Simulation summary

We ran DFT-LDA on a two-dimensional structure of CuSbBr₄ and found that its valence band maximum below the vacuum level is 5.10 eV.
We ran WC on trigonal selenium (P3₁21) and found that its theoretical min. direct gap is 1.128 eV. In the lab, Se (P3121) shows a smallest direct gap of 1.95 eV (at an unstated temperature).
We ran PET-OMAD-S (machine-learned potential) on BaHfInSn2 (Cmmm) (remark: without LO-TO splitting) and found that its highest-frequency Γ mode without LO–TO splitting is 161 1/cm.
When HfTi5Si6 (Pmmm) is calculated with GGA-PBEsol, the theoretical bandgap energy is 0.00 eV.
We ran GGA-PBEsol on TiCu (P6̄m2) and found that its electronic density of states at the Fermi level N(E_F) is 1.100 states/eV per atom and its Fermi velocity averaged over the Fermi surface is 2.935 10⁵ m/s.
When CuAu-ordered InGaP₂ (P4̄m2) (+2% biaxial strain in the (001) plane, other dimensions held) is calculated with GW (G₀W₀@PBE), the theoretical min. direct gap is 1.069 eV. Experimentally, unstrained Ga0.5In0.5P (alloy, F-43m) has a band gap of 1.98 eV.
We ran GGA-PBEsol on ZrWMo₄N₆ (P3m1) and found that its cell length a is 2.864 angstrom, its cell length c is 17.16 angstrom, its crystal density is 10.12 g/cm³, its mean nearest-neighbour distance is 2.163 angstrom, its shortest bond length from Mo to its first coordination sphere is 2.138 angstrom and its distance from molybdenum to the furthest atom in its first coordination sphere is 2.201 angstrom.
When Co₃Pd (R3̄m) (-3% biaxial strain in the (0001) plane) is calculated with DFT-LDA, the DOS within ~0.2 eV of E_F is 1.089 states/eV per atom, the Fermi velocity averaged over the Fermi surface is 3.154 10⁵ m/s, the spin polarization P close to the Fermi level is -65.52 % and the largest on-site spin moment is 1.660 μ_B.